DFT results

[r2SCAN meta-GGA] SrP (P-62m): average volume per atom = 28.5 Å3/atom [experiment: volume = 28.14 Å³/atom (diffraction)]
[r2SCAN meta-GGA] Li2ThO3 (C2/c): average volume per atom = 14.2 Å3/atom
[r2SCAN+D4] HgTaVO6 (Cm): average volume per atom = 12.8 Å3/atom
[r2SCAN meta-GGA] Mo2CuBe3 (Cmcm): average volume per atom = 10.9 Å3/atom
[r2SCAN+rVV10] cotunnite (PbCl2) (Pnma): average volume per atom = 26.1 Å3/atom [experiment: volume = 25.91 Å³/atom (diffraction)]
[r2SCAN meta-GGA] Mg3CuAl3Si2 (P-6): average volume per atom = 17.1 Å3/atom
[r2SCAN meta-GGA] ZrRu2Si2 (I4/mmm): average volume per atom = 15.5 Å3/atom
[r2SCAN+rVV10] α-Mg3Bi2 (P-3m1): average volume per atom = 27.6 Å3/atom
[r2SCAN meta-GGA] Ti3SnH (P63/mmc): average volume per atom = 14.5 Å3/atom
[r2SCAN meta-GGA] SrGa2O4 (Pnma): average volume per atom = 11.0 Å3/atom [experiment: SrGa2O4 (P21/c): volume = 14.42 Å³/atom (diffraction)]
[r2SCAN meta-GGA] ZnAl2As4 (P21): average volume per atom = 23.2 Å3/atom
[GGA-PBEsol] Rb2Te2Br (I4/mmm): average volume per atom = 37.3 Å3/atom
[r2SCAN meta-GGA] PbGaO(BO3) (Pnma): average volume per atom = 12.3 Å3/atom [experiment: volume = 12.14 Å³/atom (299 K, diffraction)]
[HSE06 hybrid DFT] Rb2Ti2O5 (C2/m): average volume per atom = 16.7 Å3/atom
[r2SCAN meta-GGA] Mo5Re3 (P-4m2): average volume per atom = 15.4 Å3/atom
[r2SCAN+rVV10] Ti2B2N (R-3m): average volume per atom = 8.9 Å3/atom
[r2SCAN+rVV10] Ra2P2S6 (R-3m): average volume per atom = 25.7 Å3/atom
[rev-vdW-DF2] Sr2MgH6 (P-3m1): average volume per atom = 11.9 Å3/atom
[r2SCAN meta-GGA] BaSrTe2S6 (R3): average volume per atom = 30.4 Å3/atom
[r2SCAN meta-GGA] Ba3CuZnSb3 (R3): average volume per atom = 34.0 Å3/atom
[optB86b-vdW] Tl5SbO4 (P2/m): average volume per atom = 20.6 Å3/atom
[r2SCAN meta-GGA] MgCu4Sn (F-43m): average volume per atom = 14.2 Å3/atom
[r2SCAN meta-GGA] ScTi3C4 (Pm-3m): average volume per atom = 10.7 Å3/atom
[r2SCAN+rVV10] CrSeI (F-43m): average volume per atom = 26.9 Å3/atom
[r2SCAN meta-GGA] NaBa3Ge4 (Pmm2): average volume per atom = 31.6 Å3/atom
[HSE06 hybrid DFT] KBaNbO4 (Aem2): average volume per atom = 15.7 Å3/atom
[r2SCAN+rVV10] ordered CsI1.5Br0.5 (C2/m): average volume per atom = 44.2 Å3/atom
[r2SCAN+rVV10] Rb2KBi (P63/mmc): average volume per atom = 47.8 Å3/atom
[r2SCAN meta-GGA] ScVNi2P2 (P21/m): average volume per atom = 12.8 Å3/atom
[r2SCAN meta-GGA] LiB6 (Cmmm): average volume per atom = 7.4 Å3/atom
[r2SCAN meta-GGA] KZr2Te3 (P-6m2): average volume per atom = 28.5 Å3/atom
[r2SCAN meta-GGA] Y2IrPtP2 (P-6m2), ISPIN = 1: average volume per atom = 18.9 Å3/atom